First-principles data

| Crystal | Space group | Case | experiment | Functional | Average volume per atom [A^3/atom] |
|---|---|---|---|---|---|
| Be1 Cl2 Ge1 S2 | #122 | - | - | r2SCAN | 24.2 |
| Ba-Hg-Zn compound BaHgZn4 | #191 | ISPIN = 1 | - | r2SCAN | 22.2 |
| CdZnGa3As3S2 | Pmn21 | - | - | r2SCAN | 22.6 |
| Nb-Al compound NbAl4 | #63 | - | - | r2SCAN | 15.9 |
| Cs1 Cu1 P1 Se1 Te2 | #14 | - | - | r2SCAN | 33.0 |
| Hf4N3F2 | P-3m1 | - | - | r²SCAN+D4 | 12.3 |
| barium strontium oxide (Ba2SrO3) | #71 | - | - | r2SCAN | 19.9 |
| montroydite (HgO) | Pnma | - | volume 16.07 Å³/atom (diffraction) | r2SCAN | 16.7 |
| KNbO2F | P4/mmm | - | - | r2SCAN | 13.7 |
| Ba2Pt5Au | P2/m | - | - | r2SCAN | 25.1 |
| nickel manganese nitride (NiMn5N5) | #123 | - | - | PBEsol | 8.8 |
| Zr-Pt compound Zr5Pt3 | #193 | - | - | r2SCAN | 19.9 |
| tin niobium oxide (SnNb2O6) | #15 | - | volume 12.87 Å³/atom (diffraction) | r2SCAN | 13.0 |
| calcium zirconium nitride (Ca4ZrN3) | #11 | - | - | r2SCAN | 19.3 |
| PbLa4Si3O13 | P63 | - | - | r2SCAN | 14.2 |
| Rb8AuIn11 | R-3c | - | - | r2SCAN | 42.1 |